{"compound": "Zn₆HgCdS₈", "space_group": "No. 156", "system": "+6.75% shear strain between [11-20] and [1-100]", "method": "PBEsol", "mean electron effective mass [electron masses]": 0.15}
{"compound": "WGe₂", "space_group": "No. 139", "method": "PBEsol", "volume [Å³ per atom]": 14.9}
{"compound": "GaAlNSb", "space_group": "P3m1", "method": "PBEsol", "density [g/cm³]": 5.386, "mean distance to the nearest neighbour [Å]": 2.107, "lattice constant a [Å]": 3.135, "lattice constant c [Å]": 8.420, "mean distance from the Sb site to its 4 nearest neighbours [Å]": 3.026}
{"compound": "ZnTe", "space_group": "No. 186", "system": "started as P63mc (form 2)", "method": "SevenNet-l3i5 (machine-learned potential)", "formation energy [eV per atom]": -0.48, "expt.": "ZnTe (F-43m): formation enthalpy -120 kJ/mol (298 K, thermochemical tables)"}
{"compound": "Ba₃O₂Se", "space_group": "No. 164", "method": "PBEsol", "formation energy [eV per atom]": -2.28}
{"compound": "Cs₄Ge₃S₃", "space_group": "No. 42", "system": "at 1.5 GPa", "method": "r2SCAN", "density of states within about 0.2 eV of the Fermi level [states/eV per atom]": 0.262}
{"compound": "Na5MnO5", "space_group": "C2/c", "system": "spins ferromagnetic", "method": "r2SCAN", "largest spin moment on one atom [μB]": 1.953}
{"compound": "Ni₂LiSi", "space_group": "No. 194", "method": "vdW-DF-cx", "remark": "doubtful", "density of states within about 0.2 eV of the Fermi level [states/eV per atom]": 0.556}
{"compound": "InAl2N3", "space_group": "Immm", "system": "on the lattice of GaAl2N3", "method": "HSE06@PBE", "calculated smallest direct gap [eV]": 4.661}
{"compound": "LiCaPb", "space_group": "P-6m2", "method": "PET-OMat-S (machine-learned potential)", "lowest optical phonon at the zone centre (negative if imaginary) [cm⁻¹]": 45.70}
{"compound": "CuPdLa₂Sb₄", "space_group": "No. 115", "method": "PET-MAD-S 1.6 (machine-learned potential)", "elastic constant C44 [GPa]": 12.67}
{"compound": "In₃Au₃N₂Sb₂", "space_group": "No. 99", "method": "LDA", "density of states within about 0.2 eV of the Fermi level [states/eV per atom]": 0.421}
{"compound": "Hf4Al3C6", "space_group": "P63/mmc", "method": "MACE-MPA-0 (machine-learned potential)", "elastic constant C44 [GPa]": 151.2, "Poisson's ratio (Hill average)": 0.234, "longitudinal speed of sound in a polycrystal [km/s]": 6.927, "transverse speed of sound in a polycrystal [km/s]": 4.082, "elastic Debye temperature [K]": 586.9}
{"compound": "Fe₂SeTe", "space_group": "No. 129", "system": "+2% uniaxial strain along [110]", "method": "PBE+D3(BJ)", "density of states within about 0.2 eV of the Fermi level [states/eV per atom]": 0.733, "spin polarisation near the Fermi level [%]": 20.33, "largest spin moment on one atom [μB]": 1.874, "energy relative to the unstrained cell [meV/atom]": 3.206, "uniaxial stress, positive in tension [GPa]": 2.613}
{"compound": "SnMg₂SiO₆", "space_group": "No. 8", "method": "vdW-DF-cx", "remark": "doubtful: it includes the strain energy of another functional's geometry", "formation energy [eV per atom]": -2.36}
{"compound": "CuPt-ordered AlGaAs₂", "method": "PBEsol", "volume [Å³ per atom]": 23.0}
{"compound": "Si₃P₄", "space_group": "No. 159", "method": "PET-MAD-S 1.6 (machine-learned potential)", "remark": "without LO-TO splitting", "highest zone-center phonon frequency [cm⁻¹]": 532, "expt.": "Si3P4 (P-43m): highest zone-centre phonon 494 cm⁻¹ (nanostructure, infrared absorption)"}
{"compound": "Si₄C₃Ge", "space_group": "No. 8", "system": "-1.5% uniaxial strain along [100]", "method": "PBE", "volume [Å³ per atom]": 12.7}
{"compound": "Pb₂MgS₂Se", "space_group": "No. 71", "method": "SCAN", "mean electron effective mass [electron masses]": 0.25}
{"compound": "ZnMg₂O₃", "space_group": "No. 164", "method": "r2SCAN", "lowest optical phonon at the zone centre (negative if imaginary) [cm⁻¹]": 115.9, "mean electronic relative permittivity": 3.250, "long-wavelength refractive index (mean over directions)": 1.803, "birefringence (extraordinary less ordinary index)": 0.003}
{"compound": "MnAu₄O₄", "space_group": "No. 121", "method": "PBE+rVV10L", "net magnetic moment [μB per atom]": 0.08}
{"compound": "Ti₂ScKO₆", "space_group": "No. 25", "method": "LAK", "hole mass (harmonic mean over directions) [m_e]": 2.234}
{"compound": "Ni₈CN", "space_group": "No. 123", "method": "MACE-MPA-0 (machine-learned potential)", "remark": "without LO-TO splitting", "highest zone-center phonon frequency [cm⁻¹]": 597}
{"compound": "β-Ga₂O₃", "space_group": "No. 12", "system": "+2% uniaxial strain along [010]", "method": "PBEsol", "longest distance from O to its first shell of neighbours [Å]": 2.106, "mean transverse strain [%]": -0.559}